{"formula": "rutile SnO2", "case": "(001) plane strained biaxially by +0.75%", "xc": "AM05", "atomic volume [A^3/atom]": 12.7, "measured": "unstrained SnO2 (P42/mnm): volume 11.91 Å³/atom (diffraction)"}
{"formula": "Li3Au intermetallic", "sg": "Fm-3m", "xc": "DFT (LDA)", "atomic volume [A^3/atom]": 14.4, "measured": "volume 15.64 Å³/atom (diffraction)"}
{"formula": "MgZnO2 (magnesium zinc oxide)", "sg": "P-6m2", "xc": "PBEsol+U", "atomic volume [A^3/atom]": 10.6}
{"formula": "C15 W2Zr", "case": "(110) plane strained biaxially by -1%", "xc": "MACE-MPA-0 (machine-learned potential)", "atomic volume [A^3/atom]": 18.6, "measured": "unstrained W2Zr (Fd-3m): volume 18.36 Å³/atom (diffraction)"}